formula & symmetry & case & method & result & expt. \\
\hline
orthorhombic AgF2 & Cmce & (010) plane strained biaxially by +1% & r2SCAN+D3(BJ) & cell volume per atom 14 Å³/atom & unstrained AgF2 (Pbca): volume 13.80 Å³/atom (diffraction) \\
orthorhombic Cu2GeSeTe3Zn & Amm2 & Cm site ordering, fraction of unlike pairs = 42% & r2SCAN & total energy with respect to the Cm configuration with 50% unlike-atom pairs 8.025 meV/atom & - \\